DFT results

When GeI2Br2 (C2/c) is calculated with HSE06, the calculated least direct gap is 3.27 eV and the calculated band gap with spin-orbit coupling is 3.00 eV. When Bi2(SO3)2(SO4) (C2/c) is calculated with HSE06, the calculated least direct gap is 5.02 eV, the density is 5.14 g/cm³ and the energy above competing phases is 73 meV/atom. When Na5SiP3 (P2_1/c) is calculated with HSE06, the calculated least direct gap is 2.09 eV. We ran HSE06 on BaThN2 (P6_3/mmc) and found that its calculated least direct gap is 1.48 eV. We ran HSE06 on cubic perovskite sodium magnesium fluoride and found that its calculated least direct gap is 8.87 eV. When CuGe2P3 (Cc) is calculated with HSE06, the calculated least direct gap is 1.09 eV. In experiments on CuGe2P3 (E1, F-43m), the optical gap is 0.9 eV (powder, 300 K, diffuse reflection). When MgZn2Se3 (Cmc2_1) is calculated with HSE06, the calculated least direct gap is 2.82 eV, the calculated band gap with spin-orbit coupling is 2.69 eV, the density is 4.48 g/cm³ and the energy above competing phases is 9 meV/atom. We ran HSE06 on scheelite-type LiBiF4 and found that its calculated least direct gap is 6.53 eV and its calculated band gap with spin-orbit coupling is 5.41 eV. We ran HSE06 on Cs4InI5 (P4) and found that its calculated least direct gap is 3.92 eV and its calculated band gap with spin-orbit coupling is 3.32 eV. When TlSbTe2 (thallium antimony telluride) (R-3m) is calculated with HSE06, the calculated least direct gap is 0.42 eV. When orthorhombic LaYO3 (Pnma) is calculated with HSE06, the calculated least direct gap is 6.33 eV. When Ag3SbTe3 (R-3) is calculated with HSE06, the calculated least direct gap is 1.14 eV. When NaBiO2 (C2/c) is calculated with HSE06, the calculated least direct gap is 2.00 eV. We ran HSE06 on LaIr2O6 (P-31m) and found that its calculated least direct gap is 0.81 eV. We ran HSE06 on ZnIn2SiAs4 (I-42m) and found that its calculated least direct gap is 1.10 eV. When normal spinel magnesium aluminate is calculated with HSE06, the calculated least direct gap is 7.22 eV, the density is 3.59 g/cm³ and the energy above competing phases is -47 meV/atom. As measured, it has a density of 3.6 g/cm³ (spinel, 298 K). When Sr2CuTeO6 (strontium copper tellurate) (I4/m) is calculated with HSE06, the calculated least direct gap is 3.70 eV, the density is 6.12 g/cm³ and the energy above competing phases is -3 meV/atom. When Pb3GeTe4 (Pm-3m) is calculated with HSE06, the calculated least direct gap is 0.59 eV. We ran r2SCAN+U+rVV10 on SrCo4(TeO3)4Cl2 (C2/c) and found that its calculated least direct gap is 3.33 eV. We ran HSE06 on NaY(PO4)F (C2/m) and found that its calculated least direct gap is 7.59 eV. When SnGe2O6 (P4_2/mnm) is calculated with r2SCAN, the calculated least direct gap is 2.05 eV. When anti-PbCl2-type rubidium sulfide is calculated with HSE06, the calculated least direct gap is 3.01 eV. When BiInO4 (P2/c) is calculated with HSE06, the calculated least direct gap is 1.15 eV and the calculated band gap with spin-orbit coupling is 1.20 eV. When Ba2NF (R-3m) is calculated with HSE06, the calculated least direct gap is 1.85 eV. When ordered Mg0.5Cd0.5Se (P-4m2) is calculated with HSE06, the calculated least direct gap is 2.49 eV and the calculated band gap with spin-orbit coupling is 2.36 eV. We ran HSE06 on K2LiAlH6 (R-3m) and found that its calculated least direct gap is 4.05 eV. We ran HSE06 on SrMg2P2 (P-3m1) and found that its calculated least direct gap is 2.98 eV. We ran HSE06 on hexagonal lanthanum oxide and found that its calculated least direct gap is 5.42 eV. Experimentally, La2O3 (C-form, Ia-3) has an optical gap of 5.6 eV (film, onset of strong absorption, UV absorption edge). When fluorite CdF2 (Fm-3m) is calculated with HSE06, the calculated least direct gap is 5.80 eV. Measurements on it find a smallest direct gap of 8.7 eV. When Cu3SiO4 (P4/n) is calculated with r2SCAN+U, the calculated least direct gap is 0.94 eV. When GaSnO3 (P-31m) is calculated with HSE06, the calculated least direct gap is 2.92 eV. We ran HSE06 on AlS (aluminum monosulfide) (R3m) and found that its calculated least direct gap is 3.34 eV.